DFT results

| crystal | space group | system | theory | remark | result | experiment |
|---|---|---|---|---|---|---|
| GeSiO4 | Cmmm | +3% biaxial strain in the (001) plane | GGA-PBEsol | - | lowest optical phonon at the zone centre (negative if imaginary) 189.4 cm⁻¹; mean electronic relative permittivity 3.962 | - |
| ReO3-type tungsten(VI) oxide | - | +1.5% biaxial strain in the (110) plane, other dimensions held | GGA-PBE | - | lowest optical phonon at the zone centre (negative if imaginary) -337.2 cm⁻¹ | - |
| CSiO4 | F-43m | - | AM05 | - | lowest optical phonon at the zone centre (negative if imaginary) -219.9 cm⁻¹ | - |
| SnSSe | P-3m1 | +1% biaxial strain in the (0001) plane | PET-MAD-S 1.6+D3(BJ) (machine-learned potential) | - | lowest optical phonon at the zone centre (negative if imaginary) 26.31 cm⁻¹ | - |
| potassium hexafluorobismuthate (KBiF6) | P42/mcm | - | GGA-PBEsol | - | lowest optical phonon at the zone centre (negative if imaginary) -30.56 cm⁻¹ | - |
| K2CaC2O6 | R-3m | -3% biaxial strain in the (10-10) plane, other dimensions held | GGA-PBEsol | - | lowest optical phonon at the zone centre (negative if imaginary) 66.95 cm⁻¹; mean electronic relative permittivity 2.685; long-wavelength refractive index (mean over directions) 1.639 | unstrained K2CaC2O6 (R-3m): refractive index 1.605 (at 589 nm, in the basal plane) |
| MoSSe | P63mc | +1.6% uniaxial strain along [1-100], other dimensions held | LDA | - | lowest optical phonon at the zone centre (negative if imaginary) 30.01 cm⁻¹ | - |
| Bi3TeSe2 | P-3m1 | - | PET-OMat-S+D3(BJ) (machine-learned potential) | - | lowest optical phonon at the zone centre (negative if imaginary) 19.00 cm⁻¹ | - |
| ordered Sn0.1875Ge0.8125 | P3m1 | - | GFN1-xTB (tight binding) | - | lowest optical phonon at the zone centre (negative if imaginary) 22.39 cm⁻¹ | - |
| RuNiAl2 | P4/mmm | -3% biaxial strain in the (001) plane | GGA-PBEsol | - | lowest optical phonon at the zone centre (negative if imaginary) 180.8 cm⁻¹ | - |
| orthorhombic palladium diselenide | - | - | rVV10 | - | lowest optical phonon at the zone centre (negative if imaginary) 65.12 cm⁻¹ | - |
| TaMoC2 | P4/mmm | - | SevenNet-0 (machine-learned potential) | - | lowest optical phonon at the zone centre (negative if imaginary) 35.57 cm⁻¹ | - |
| Nb2Ti2CN | Pm | - | MACE-MPA-0 (machine-learned potential) | - | lowest optical phonon at the zone centre (negative if imaginary) 110.7 cm⁻¹ | - |
| manganese(II) selenide (MnSe) | P63/mmc | at 4 GPa | PET-OMat-S (machine-learned potential) | not the ground state | lowest optical phonon at the zone centre (negative if imaginary) 149.0 cm⁻¹ | - |
| PbGeSTe | Pmm2 | - | GGA-PBEsol | - | lowest optical phonon at the zone centre (negative if imaginary) -164.1 cm⁻¹ | - |
| YSc4InN6 | C2 | - | GGA-PBE | - | lowest optical phonon at the zone centre (negative if imaginary) 129.7 cm⁻¹ | - |
| fluoroperovskite cesium calcium fluoride | - | - | GGA-PBEsol | - | lowest optical phonon at the zone centre (negative if imaginary) 85.86 cm⁻¹ | - |
| Na2Mn3NbO8 | R-3m | - | MACE-MPA-0 (machine-learned potential) | not the ground state | lowest optical phonon at the zone centre (negative if imaginary) -324.3 cm⁻¹ | - |
| PtNiAl3 | P3m1 | - | SevenNet-0 (machine-learned potential) | - | lowest optical phonon at the zone centre (negative if imaginary) 110.0 cm⁻¹ | - |
| vacancy-ordered double perovskite cesium zirconium iodide | - | - | GGA-PBEsol | - | lowest optical phonon at the zone centre (negative if imaginary) 13.60 cm⁻¹; mean electronic relative permittivity 4.773; long-wavelength refractive index (mean over directions) 2.185; birefringence (extraordinary less ordinary index) 0.000 | - |
| CsKMoF6 | F-43m | - | PET-OMat-S (machine-learned potential) | - | lowest optical phonon at the zone centre (negative if imaginary) -47.89 cm⁻¹ | - |
| Cu3Au-type PdCu3 | - | - | RPBE | - | lowest optical phonon at the zone centre (negative if imaginary) 144.5 cm⁻¹ | - |
| SnGeSi4 | Imm2 | -2.25% biaxial strain in the (001) plane | GFN1-xTB (tight binding) | - | lowest optical phonon at the zone centre (negative if imaginary) 46.85 cm⁻¹ | - |
| ordered W0.5Mo0.5 | Cmmm | -1.6% uniaxial strain along [001] | PET-OMat-S (machine-learned potential) | - | lowest optical phonon at the zone centre (negative if imaginary) 142.9 cm⁻¹ | - |
| ordered Ca0.5Sr0.5Hg | Fm-3m | - | GGA-PBEsol | - | lowest optical phonon at the zone centre (negative if imaginary) 49.00 cm⁻¹ | - |
| TiW | Cmmm | +2.4% uniaxial strain along [001] | PET-MAD-S 1.6 (machine-learned potential) | - | lowest optical phonon at the zone centre (negative if imaginary) 133.4 cm⁻¹ | - |
| HfSSe | P3m1 | -0.5% biaxial strain in the (0001) plane | MACE-MPA-0+D3(BJ) (machine-learned potential) | - | lowest optical phonon at the zone centre (negative if imaginary) 128.9 cm⁻¹ | - |
| cobalt(II) selenide (CoSe) | P63/mmc | -2.4% uniaxial strain along [0001] | r²SCAN | - | lowest optical phonon at the zone centre (negative if imaginary) 93.39 cm⁻¹ | - |
| mercury(II) oxide (HgO) | P3221 | - | PBE+D3(BJ) | - | lowest optical phonon at the zone centre (negative if imaginary) 37.82 cm⁻¹; mean electronic relative permittivity 6.180 | - |
| RhCoAl2 | P4/mmm | +1.5% uniaxial strain along [100] | GGA-PBE | - | lowest optical phonon at the zone centre (negative if imaginary) 153.4 cm⁻¹ | - |
| beryllium chloride (BeCl2) | Ibam | on the lattice of BeBr2 | MACE-MPA-0+D3(BJ) (machine-learned potential) | - | lowest optical phonon at the zone centre (negative if imaginary) 47.81 cm⁻¹ | - |
| NaCl-type lanthanum arsenide | - | +1% uniaxial strain along [111], other dimensions held | PET-OMAD-S (machine-learned potential) | - | lowest optical phonon at the zone centre (negative if imaginary) 107.0 cm⁻¹ | - |